{"formula": "MgAlSi", "sg": "P4/nmm", "case": "constrained to the NaAlSi lattice", "xc": "r2SCAN", "computed band-gap energy [eV]": 0.00}
{"formula": "alpha-zirconium", "experiment": "volume = 23.28 Å³/atom (diffraction)", "xc": "PBE", "volume per atom [Å³/atom]": 23.7}
{"formula": "hafnon (hafnium orthosilicate)", "case": "12 GPa", "xc": "GLLB-SC", "remark": "doubtful", "hole effective mass mh* harmonically averaged over directions [m_0]": 1.971}
{"formula": "Pt2Cu3", "sg": "P-3m1", "xc": "r2SCAN", "lowest optical-branch frequency at the BZ center (negative for an imaginary mode) [cm-1]": 89.28}
{"formula": "rock-salt SrO", "sg": "Fm-3m", "case": "-3% biaxial strain in the (001) plane, other dimensions held", "experiment": "unstrained SrO (NaCl structure, Fm-3m): smallest direct gap = 5.79 eV (2 K, at X)", "xc": "GW (G0W0 from PBE)", "computed direct band gap [eV]": 4.843}
{"formula": "NbRh", "sg": "P4/mmm", "xc": "PBEsol", "enthalpy of formation [eV/atom]": -0.44}
{"formula": "wurtzite aluminum nitride", "xc": "r2SCAN", "average electron effective mass [m_0]": 0.31}
{"formula": "wurtzite cadmium(II) sulfide", "sg": "P63mc", "experiment": "band gap = 2.42 eV (hexagonal)", "xc": "LDA", "computed direct band gap [eV]": 1.014}